Calculated properties

* In5AlP4Sb2 (space group Cm, monoclinic): HSE06 theoretical smallest direct gap 0.451 eV
* Ba2Si3O8 (space group P21), +0.75% biaxial strain in the (001) plane: TASK theoretical smallest direct gap 7.281 eV
* InSbF6 (space group C2/m, monoclinic): HSE06 (remark: doubtful: the cell may not be fully relaxed) theoretical smallest direct gap 4.791 eV, hole mass (harmonic mean over directions) 1.052 m_e
* Nb4Ir4Ga2BiSb (space group I-4), +4.5% shear strain between [110] and [001]: r2SCANh+SOC theoretical smallest direct gap 1.117 eV
* Pb2Hf7O16 (space group R-3, rhombohedral), +5.4% [1-100]/[0001] shear strain: r²SCAN theoretical smallest direct gap 4.032 eV
* C14F8S2 (space group P21/c, monoclinic): r2SCAN+D3(BJ) theoretical smallest direct gap 2.962 eV
* Nb3TeBr7 (space group P3m1, trigonal), in the unit cell of Nb3TeI7: r2SCAN+rVV10 theoretical smallest direct gap 0.880 eV
* RbAg2AuS2 (space group C2/c, monoclinic): r2SCANh theoretical smallest direct gap 2.560 eV
* CsPbSb (space group P63mc, hexagonal): HSE06 (remark: doubtful: the step to a band edge, which was taken from another method's bands, may not hold here) theoretical smallest direct gap 0.784 eV
* LiYO2 (space group P4/nmm, tetragonal): DD-RSH-CAM theoretical smallest direct gap 4.292 eV, median energy of the optical transitions 12.10 eV
* In4GaP3As2 (space group Imm2, orthorhombic), ε_biax = +2% in the (001) plane: LDA (remark: doubtful: the gap is so narrow that the bands may be crossed or inverted) theoretical smallest direct gap 0.069 eV
* LiAg2TaSe4 (space group I-4), -1.5% uniaxial strain along [100]: r²SCAN theoretical smallest direct gap 1.885 eV
* BaPb2Te3 (space group P-3m1, trigonal), ε_biax = -0.5% in the (0001) plane: LDA theoretical smallest direct gap 1.190 eV
* barium metaniobate (space group Pbcn, orthorhombic): r²SCAN theoretical smallest direct gap 4.027 eV; vs experiment: BaNb2O6 (C2221): band gap = 3.77 eV (powder, diffuse reflectance)
* Mo3WTe2S2Se4 (space group Pm, monoclinic): revTPSS theoretical smallest direct gap 0.521 eV
* C9H5F3MoO3 (space group P1, triclinic): optB86b-vdW theoretical smallest direct gap 3.016 eV